Calculations on α-KTe with GGA-PBEsol yield a V/N of 41.5 Å³ per atom. As measured, it has a volume of 43.66 Å³/atom (diffraction).

With GGA-PBEsol, we obtain for SrZrO3 (Pm-3m) (at 20 GPa) a V/N of 12.8 Å³ per atom. Experimentally, SrZrO3 (Pnma) at ambient pressure has a volume of 13.79 Å³/atom (diffraction).

With GFN1-xTB (tight binding), we obtain for TaW2MoS8 (#25) (-3% [100] uniaxial strain) a V/N of 16.6 Å³ per atom.

Calculations on SrHfP2 (#166) with revPBE yield a V/N of 23.2 Å³ per atom.

With GGA-PBEsol, we obtain for Ti2CN (#123) a V/N of 9.6 Å³ per atom.

Calculations on CsYTi2O6 (P4/mmm) with GGA-PBE yield a V/N of 12.4 Å³ per atom.

With GGA-PBEsol, we obtain for InAlAsSb (Pmm2) (+1.5% biaxial strain in the (100) plane) a V/N of 28.9 Å³ per atom.

Calculations on NaBaZrBiO6 (#216) (biaxially strained by +2.4% in the (001) plane) with GGA-PBE yield a V/N of 15.3 Å³ per atom.

Calculations on Ta6GeSi (Pm-3) with MACE-MPA-0 (machine-learned potential) yield a V/N of 16.4 Å³ per atom.

Calculations on V3Fe3Co2 (#115) with MACE-MPA-0 (machine-learned potential) yield a V/N of 12.0 Å³ per atom.

With PET-OMAD-S (machine-learned potential), we obtain for NiCdO4 (#74) (at 3 gigapascals) a V/N of 13.3 Å³ per atom.

With PET-OMat-S (machine-learned potential), we obtain for Mn3WO6 (R3) a V/N of 12.1 Å³ per atom. Experimentally, Mn3WO6 (R-3) has a volume of 11.96 Å³/atom (diffraction).

With GGA-PBE, we obtain for Al2AsP (P-4m2) (-3% uniaxial strain along [001]) a V/N of 22.2 Å³ per atom.

With GGA-PBE, we obtain for Ba3Cr8Bi4 (P63mc) a V/N of 24.7 Å³ per atom.

With LDA, we obtain for CdIn4As4S (#160) (biaxially strained by +1% in the (10-10) plane) a V/N of 27.4 Å³ per atom.

Calculations on hexagonal CuS (+1.2% [0001] uniaxial strain) with GGA-PBE yield a V/N of 17.4 Å³ per atom. When unstrained CuS (P63/mmc) is measured, the volume is 17.01 Å³/atom (diffraction).